The (100) surface of RuO2 in P42/mnm (4.5 Å film) was studied in GGA-PBEsol, where its average nearest-neighbor distance equals 1.888 Å, its slab thickness between the outermost nuclei equals 3.960 Å and its closest atom–atom distance equals 1.885 Å.

Fe2RhCo in Fm-3m was studied in GGA-PBEsol, where its formation energy per atom equals 0.0 eV atom⁻¹.

ZrTiN2 in R-3m was studied in optB88-vdW, where its mean density of states in a window of roughly ±0.4 eV centred on EF equals 0.394 states/eV per atom.

Within r²SCAN, Al6PN2As3 in P31m is found to have a length of lattice vector a of 6.338 Å and a cell length c of 6.032 Å.

Within DFT-LDA, a neutral silver antisite on the aluminum site in AgAl in R-3m (in the silver-rich limit, using a cell of 32 atoms) is found to have a ΔEf of -0.3 eV.

Mn2NiAg in P4/mmm was studied in MACE-MPA-0 (machine-learned potential), where its formation energy per atom equals 0.1 eV atom⁻¹.

Fe2PtNi in Pmmm was studied in EAM (force field), where its compression modulus equals 167 GPa.

PdTaNbS6 in Cm was studied in PBE+D3(BJ), where its V/N equals 19 Å³ per atom.

a (001)-oriented body-centered tetragonal In surface (6.9 Å thin film) was studied in PW91 (remark: doubtful: it includes the strain energy of another functional's geometry), where its γ_surf equals 0.4 J/m2. Experimentally, In (I4/mmm) has a mean surface energy of 0.63 J/m² (generally measured just below the melting point).

Within GGA-PBE, PtTe2 in P-3m1 is found to have a mean density of states in a window of roughly ±0.2 eV centred on EF of 0.421 states/eV per atom.

Within HSE06@PBE, Rb2TaNbO6 in I4mm is found to have a calculated energy band gap of 3.8 eV.

Within r²SCAN, AgCuSn in I4/mmm is found to have a mean density of states in a window of roughly ±0.2 eV centred on EF of 0.305 states/eV per atom.

Ta substituting for W (site 3 of 4) in W7Mo in C2/m (1 in 21) was studied in LAK (remark: doubtful: it includes the strain energy of another functional's geometry), where its substitution energy E_sub equals -0.5 eV.

Within r²SCAN, an aluminum-on-tin substitution in Sn3SiGe4 in P-43m (1/12 substitution) is found to have a length of lattice vector a of 5.953 Å, an average distance from the dopant site to its 4 nearest neighbors of 2.491 Å and a relative change in mean atomic volume of -1.264 %.

Within GGA-PBE, a neutral selenium vacancy in wurtzite ZnSe (in the selenium-rich limit, using a cell of 36 atoms) is found to have a ΔEf of 3.5 eV.

Within WC, the (11-20) surface of In2NP in P3m1 (5.8 Å film) is found to have a CBM depth below vacuum of 4.5 eV.

Within GGA-PBEsol, Zn6SSe5 in P3m1 is found to have a calculated width of the largest electronic gap close to EF of 1.312 eV and a calculated E_gap (HOMO-LUMO) of 1.312 eV.

a (010)-oriented TiNbSiGe surface in Cm (5.4 Å thin film) was studied in GGA-PBE, where its average nearest-neighbor distance equals 2.498 Å, its slab thickness between the outermost nuclei equals 4.106 Å and its closest atom–atom distance equals 2.416 Å.

a (11-20)-oriented 2H-SiGe surface (3.9-Å-thick slab passivated with hydrogen) was studied in GGA-PBEsol, where its E_surf with the bulk solid and H2 molecules as reference states equals 0.254 J/m2.

Within GGA-PBE, the (001) surface of B20 CoSi in P213 (11.0 Å film) is found to have a vacuum work function of 4.5 eV. Experimentally, CoSi (P213) has a work function of 4.87 eV (polycrystal).

Within rev-vdW-DF2, a neutral aluminum vacancy in In2GaAlSb4 in P1 (vs. pure elements, 32 atoms/cell) (remark: doubtful: it includes the strain energy of another functional's geometry) is found to have a ΔEf of 2.0 eV.

Within HSE, zircon-type ScPO4 is found to have a calculated energy band gap of 6.8 eV. Measurements on it find an optical gap of 7.5 eV (powder, exciton peak in VUV luminescence excitation spectrum).

Within r²SCAN, a (110)-oriented SiO2 surface in C2221 (4.3 Å thin film) is found to have a calculated lowest direct bandgap of 6.410 eV. In experiments on bulk SiO2 (P42/mnm), the optical gap is 8.75 eV (single crystal, 290 K, optical absorption threshold).

An iodine-on-selenium substitution (site 4 of 6) in InGa2Se3 in P3m1 (1/18 substitution) was studied in PBE+D3(BJ), where its length of lattice vector a equals 3.891 Å, its cell length c equals 24.17 Å, its average distance from the dopant site to its 3 nearest neighbors equals 2.833 Å and its relative change in mean atomic volume equals 1.818 %.